Simulation summary

Task: estimate the OFR2 result for Ni5InP (space group P4/mmm).
Answer: mean atomic volume 12.0 Å³ per atom

Q: What does DFT (LDA) give for Ba3Fe2SnO9 (space group P-3m1) (remark: doubtful: it includes the strain energy of another functional's geometry)?
A: The formation energy is -2.33 eV per atom.

Q: What does hybrid DFT (HSE06) give for Sc2Al3SiGe (space group P-1) (P-1-type order, 100% pairs of dissimilar atoms) (remark: doubtful: it includes the strain energy of another functional's geometry)?
A: The ΔE relative to the Cm configuration is 0.698 meV per atom.

Task: estimate the optB88-vdW result for L12 Ni3Sn (space group Pm-3m) (-0.5% (001) biaxial strain).
Answer: mean atomic volume 13.0 Å³ per atom
In the lab, unstrained Ni3Sn (Pm-3m) shows a volume of 13.03 Å³/atom (diffraction).

Task: estimate the DFT (r2SCAN) result for BaSrAu2Sn (space group C2) (Imm2-type order, 100% pairs of dissimilar atoms).
Answer: mean atomic volume 29.0 Å³ per atom

Q: What does DFT (PBEsol) give for MnAlB (space group C2/m)?
A: The Debye temperature from elastic constants is 784.8 K.

Q: What does hybrid DFT (HSE06) give for Ga3Al5PAs7 (space group Pm) (-0.8% uniaxial strain along [001])?
A: The first-shell P bond distance (max.) is 2.413 Å and the average transverse strain is 0.175 %.

Q: What does DFT (r2SCAN) give for LuSb2O4Cl (space group P4/mmm)?
A: The conduction-band effective mass is 0.28 m_e.

Task: estimate the HSE12s result for Fe2Co7Pt3 (space group Cm).
Answer: calculated E_gap 0.00 eV

Task: estimate the DFT (r2SCAN) result for Ba2Ga3Al4Ge (space group P-4m2) (+3% biaxial strain in the (001) plane).
Answer: unit-cell edge length a 4.735 Å, unit cell dimension c 10.56 Å, D_calc 4.657 g cm⁻³, average distance from each atom to its closest neighbor 2.840 Å, shortest Ga–X distance (X in the first shell) 2.629 Å and first-shell Ga bond distance (max.) 2.732 Å

Task: estimate the MACE-MPA-0 (machine-learned potential) result for CaLa2Nb2O9 (space group I4/mmm).
Answer: lowest optical phonon frequency at Γ (imaginary shown as negative) -118.2 cm^-1

Q: What does LAK give for SrPb3Po4 (space group Pm-3m)?
A: The mean atomic volume is 40.8 Å³ per atom.

Task: estimate the vdW-DF-cx result for Pt5Zn (space group P4/mmm).
Answer: elastic stiffness c33 298.4 GPa, elastic stiffness c44 77.77 GPa, VRH Poisson's ratio 0.384, longitudinal acoustic velocity (polycrystalline average) 4.101 km/s, isotropic aggregate V_S 1.778 km/s and Debye temperature from elastic constants 243.4 K

Task: estimate the HSEsol result for BaRuPF (space group P4/nmm).
Answer: density of states within about 0.2 eV of the Fermi energy 0.129 states/eV per atom

Task: estimate the HSE06+D3 result for ordered GaTe0.5Se0.5 (space group P-3m1) (P = 2 GPa).
Answer: calculated E_gap 0.97 eV
Experimentally, GaTe0.5Se0.5 (alloy, monoclinic, C2/m) has a band gap of 1.8 eV (nanostructure, photoluminescence).

Q: What does HISS give for Ta3Fe (space group Pm-3n)?
A: The mean atomic volume is 15.8 Å³ per atom.

Q: What does DFT (LDA) give for VSn2S6 (space group R-3) (same cell size and shape as NbSn2S6)?
A: The density of states within about 0.2 eV of the Fermi energy is 0.461 states/eV per atom.

Task: estimate the DFT (PBEsol) result for Fe5GaGe2 (space group I4/mmm).
Answer: formation energy -0.14 eV per atom

Q: What does hybrid DFT (HSE06) give for BaTl2Se2O8 (space group R-3m) (+5.4% shear strain between [0001] and [11-20]) (remark: doubtful)?
A: The hole conductivity effective mass (directional harmonic mean) is 2.346 m_e.

Task: estimate the DFT (PBEsol) result for MnGaGe (space group P4/nmm) (+2.4% (001) biaxial strain).
Answer: energy relative to the unstrained structure 12.84 meV per atom and direction-averaged in-plane stress σ_ip (positive for tension) 5.547 GPa

Q: What does hybrid DFT (HSE06) give for MnFe4Pt3Pd4 (space group Pmmm) (on the lattice of MnFe4Pt3Ni4)?
A: The magnetic moment is 1.70 μ_B/atom.

Task: estimate the DFT (r2SCAN) result for Ni2AgRu4 (space group Imm2).
Answer: formation energy 0.23 eV per atom

Task: estimate the DFT (PBEsol) result for La4GeAsTe2 (space group P2/m) (+1% biaxial strain in the (010) plane).
Answer: mean atomic volume 31.3 Å³ per atom

Q: What does DFT (r2SCAN) give for Fe5Al3 (space group Cmmm) (remark: doubtful: it relaxed to a cell whose proportions differ from the given one's by over 8%)?
A: The magnetic moment is 1.51 μ_B/atom.

Task: estimate the rVV10 result for TiSn2S6 (space group R-3).
Answer: formation energy -0.74 eV per atom

Q: What does DFT (PBEsol) give for Ba2HfBiO6 (space group P-1) (-2.4% (010) biaxial strain)?
A: The mean atomic volume is 14.9 Å³ per atom.

Q: What does OFR2 give for Fe2Se3 (space group R-3) (NM calculation)?
A: The calculated E_gap is 0.00 eV.

Q: What does r2SCAN+D3(BJ) give for ordered Hf0.5Zr0.5SnS4 (space group P2/m) ([100]–[010] shear strain: +2.25%)?
A: The calculated lowest direct bandgap is 0.974 eV.

Task: estimate the hybrid DFT (HSE06) result for Y2BiO2 (space group I4/mmm) (+3.6% strain along [100], no Poisson relaxation).
Answer: calculated E_gap 0.00 eV
In the lab, unstrained Y2BiO2 (I4/mmm) shows a band gap of 0 eV (a metal, no gap).

Task: estimate the PET-OMat-S (machine-learned potential) result for GaB2As2Sb (space group Imm2) (+1% (100) biaxial strain).
Answer: mean atomic volume 18.4 Å³ per atom

Task: estimate the HSE03 result for YScS (space group P4/nmm).
Answer: calculated E_gap 0.00 eV

Task: estimate the PET-OMAD-S (machine-learned potential) result for Li7Mg5Ni4Ag2 (space group Cm) (+1% (001) biaxial strain).
Answer: energy relative to the unstrained structure 0.944 meV per atom and direction-averaged in-plane stress σ_ip (positive for tension) 1.008 GPa